thorium ditelluride (Pnma) by r²SCAN -> density 8.421 g/cm³, mean distance to the nearest neighbour 3.214 Å, lattice constant a 8.270 Å, lattice constant b 4.685 Å, lattice constant c 9.919 Å, mean distance from the Te site to its first shell of neighbours 3.661 Å
ZrN (P63/mmc), -0.5% biaxial strain in the (11-20) plane by WC (remark: doubtful) -> mean Fermi velocity 4.650 10⁵ m/s
VMoBr6 (P-31m) by rVV10 -> volume 28.0 Å³ per atom
Al4 C1 N3 Ti8 (P3̄m1) by CHGNet 0.3.0 (machine-learned potential) -> volume 13.5 Å³ per atom
C1 Hf1 N1 Ti1 (P4/mmm), +2% biaxial strain parallel to (001), zero out-of-plane strain by MS2 -> density of states within about 0.2 eV of the Fermi level 0.280 states/eV per atom, mean Fermi velocity 7.029 10⁵ m/s, energy relative to the unstrained cell 18.10 meV/atom, mean in-plane stress, positive in tension 12.98 GPa
La2 Ni1 Se6 Si1 (P4/mmm), in the La₂NiSiS₆ lattice by PBEsol -> mean distance to the nearest neighbour 2.427 Å, mean distance from the Se site to its 2 nearest neighbours 2.263 Å
IrCoNi2Si4 (Pm) by PBEsol -> lattice constant a 5.197 Å, lattice constant b 3.263 Å, lattice constant c 5.854 Å, density 8.043 g/cm³, mean distance to the nearest neighbour 2.294 Å, β of the conventional cell 90.06 °
cesium metaniobate (Amm2) by r²SCAN -> energy of formation -2.65 eV per atom
hunchunite (Au₂Pb), under biaxial strain of +0.8% in the (001) plane by r²SCAN (remark: doubtful: the k-mesh, or the interpolation on it, may be too coarse) -> density 15.23 g/cm³, strain normal to the (001) plane -0.961 %
ordered Ta₀.₅Nb₀.₅Ga₃ (P4/mmm), +3% biaxial strain parallel to (001), zero out-of-plane strain by r²SCAN -> mean distance to the nearest neighbour 2.760 Å, shortest distance from Ta to its first shell of neighbours 2.760 Å, longest distance from Ta to its first shell of neighbours 2.915 Å
S2 Se1 Zn3 (P3m1), under biaxial strain of +2% in the (0001) plane by PBEsol -> strain normal to the (0001) plane -1.246 %
ordered Mo₀.₂₅W₀.₇₅S₂, atomically thin sheet by PBEsol -> lattice constant a 6.292 Å, mean distance to the nearest neighbour 2.397 Å, height between the outermost atoms 3.131 Å
MnB4 (Immm), spins alternating (110) planes by PBE -> calculated band gap 0.00 eV
Mg3 Se1 Te2 (P3m1), under biaxial strain of -1% in the (0001) plane by r2SCAN+D4 -> volume 30.4 Å³ per atom
CoNi3Si4 (Pmc21), +0.8% biaxial strain in the (001) plane by SevenNet-l3i5 (machine-learned potential) -> energy relative to the unstrained cell 0.774 meV/atom, mean in-plane stress, positive in tension 1.276 GPa
vanadium(III) oxide bromide, atomically thin sheet by HSE06 (remark: doubtful: this k-mesh is coarse for a metal) -> ionization potential 6.92 eV
Ba2 Ca1 O9 Ti3 (Amm2) by PBEsol (remark: doubtful: it includes the strain energy of another functional's geometry) -> energy of formation -3.19 eV per atom
Ag3 Cu3 Sn2 (Pm), uniaxial strain ε = +2% along [001] by PET-OMat-S (machine-learned potential) -> volume 17.1 Å³ per atom
CaCu5-type SrCu₅ by r²SCAN -> lowest optical phonon at the zone centre (negative if imaginary) 82.28 cm⁻¹
Co3 Fe1 Pt2 (P3m1) by r²SCAN (remark: doubtful: it includes the strain energy of another functional's geometry) -> energy of formation 0.01 eV per atom
TiSi (Fm-3m) by r²SCAN -> volume 16.5 Å³ per atom
Mg2CdZnS4 (P4mm) by PBE+D2 (remark: doubtful) -> mean electron mass 0.31 electron masses
Hf1 Nb3 Si4 (Pm) by PBEsol -> density 7.628 g/cm³, mean distance to the nearest neighbour 2.509 Å, lattice constant a 5.062 Å, lattice constant b 3.732 Å, lattice constant c 6.562 Å, β of the conventional cell 90.53 °
As1 I1 Mg2 (R3m) by PBE+D3(BJ) -> energy of formation -0.65 eV per atom
In1 O2 Pb1 (P4/mmm) by MACE-MPA-0 (machine-learned potential) -> elastic constant C44 24.99 GPa, Poisson's ratio (Hill average) 0.312, longitudinal speed of sound in a polycrystal 3.551 km/s, transverse speed of sound in a polycrystal 1.855 km/s, elastic Debye temperature 240.3 K
cubic aluminum monophosphide by PBEsol -> volume 20.5 Å³ per atom
Ga2AlSb3 (P63mc) by PBE -> density 4.893 g/cm³, mean distance to the nearest neighbour 2.690 Å, lattice constant a 4.384 Å, lattice constant c 21.68 Å
2H-carborundum, hexagonal wurtzite as starting point by SevenNet-l3i5+D3(BJ) (machine-learned potential) -> volume 10.3 Å³ per atom [experiment: volume 10.34 Å³/atom (diffraction)]
cubic perovskite lead hafnium oxide by r²SCAN -> bulk modulus 186 GPa [experiment: PbHfO3 (orthorhombic perovskite, Pbam): bulk modulus 142 GPa]
molybdenum(IV) telluride, atomically thin sheet by LDA -> ionization potential 5.15 eV
Al1 B1 N2 (R3m) by PET-OMat-S (machine-learned potential) -> volume 8.3 Å³ per atom
Hf1 Pt1 S2 Se2 (Pm) by PET-OMAD-S+D3(BJ) (machine-learned potential) -> shear modulus (Hill average) 30.13 GPa, Young's modulus (Hill average) 76.43 GPa, Poisson's ratio (Hill average) 0.268